First-principles data

| Crystal | Symmetry | System | Functional | Remark | Result | measured |
|---|---|---|---|---|---|---|
| BaFCl | P4/nmm | - | PBEsol | - | volume 22.5 Å³/atom | volume = 23.56 Å³/atom (diffraction) |
| Au3Ag4In5 | Cm | -2.25% biaxial strain in the (010) plane, other dimensions held | r2SCAN | - | density of states within about 0.4 eV of the Fermi level 0.266 states/eV per atom; mean in-plane stress, positive in tension -4.818 GPa | - |
| spinel tin nitride | - | - | r2SCAN | doubtful | hole mass (harmonic mean over directions) 0.831 m_e | - |
| ordered GeTe0.5Se0.5 | - | isolated sheet, +2% uniaxial strain along a shortest lattice vector | PBE | - | electron affinity 3.67 eV | - |
| epsilon-molybdenum trioxide | - | +1% uniaxial strain along [010] | LDA | - | energy relative to the unstrained cell 1.004 meV/atom; uniaxial stress, positive in tension 2.645 GPa | - |
| manganese niobate | P4_2/mnm | -0.8% uniaxial strain along [110] | PBEsol | - | volume 11.4 Å³/atom | unstrained MnNb2O6 (Pbcn): volume = 11.73 Å³/atom (diffraction) |
| AlBNP | P-6m2 | - | r²SCAN+D3(BJ) | - | volume 15.6 Å³/atom | - |
| Ta3AlC2 | P63/mmc | -2.4% biaxial strain in the (10-10) plane | r2SCAN | - | calculated band gap 0.00 eV | - |
| SiGeP2O | P21 | - | r2SCAN | - | calculated band gap 1.51 eV | - |
| SnGeSi8C10 | Pm | +5.4% shear strain between [001] and [010] | GLLB-SC | - | hole mass (harmonic mean over directions) 0.652 m_e | - |
| Sr2Ca2Mn3F14 | P-62m | - | PBE+U | - | energy of formation -3.66 eV/atom | - |
| gallium selenide | - | isolated sheet, +0.75% biaxial strain in its plane | vdW-DF2 | - | electron affinity 4.96 eV | - |
| ordered AlP0.875As0.125 | Cm | -1% biaxial strain in the (010) plane | PBEsol | doubtful | mean electron mass 0.20 m_e | - |
| ordered Sc0.8In0.2N | I4/mmm | - | PET-OMat-S+D3(BJ) (machine-learned potential) | without LO-TO splitting | top optical phonon 634 cm-1 | - |
| NbMo3N4 | P-6m2 | P-6m2 order with 6% unlike pairs | MACE-MPA-0 (machine-learned potential) | - | energy of formation -0.52 eV/atom | - |
| Rh3Pt | Imm2 | - | PBEsol | - | density of states within about 0.2 eV of the Fermi level 1.833 states/eV per atom; mean Fermi velocity 3.109 10⁵ m/s | - |
| MnPdTe2 | P-3m1 | -0.5% uniaxial strain along [0001] | SevenNet-0 (machine-learned potential) | - | energy relative to the unstrained cell 0.097 meV/atom; uniaxial stress, positive in tension -0.268 GPa | - |
| TiC | P3m1 | - | GFN1-xTB (tight binding) | doubtful: it relaxed to a cell whose proportions differ from the given one's by over 8% | volume 12.8 Å³/atom | TiC (Fm-3m): volume = 10.13 Å³/atom (diffraction) |
| HfZrTiN3 | P3m1 | +0.75% biaxial strain in the (0001) plane | r²SCAN+rVV10 | - | density of states within about 0.2 eV of the Fermi level 0.338 states/eV per atom | - |
| Pb2CdCl6 | P3m1 | - | rev-vdW-DF2 | - | energy of formation -1.22 eV/atom | - |
| AuAg2CuIn | R3m | - | r2SCAN | doubtful | density of states within about 0.2 eV of the Fermi level 0.254 states/eV per atom | - |
| Pb4S2SeTe | Pm | - | LDA | doubtful: it includes the strain energy of another functional's geometry | energy of formation -0.47 eV/atom | - |
| rock-salt GaN | Fm-3m | - | PET-OMat-S (machine-learned potential) | - | bulk modulus 209 GPa | bulk modulus = 208 GPa (NaCl type, high-pressure phase, equation-of-state fit, high-pressure X-ray diffraction) |
| alpha-BeI2 | Ibam | +1.6% uniaxial strain along [001] | HSE06 | - | calculated band gap 4.78 eV | - |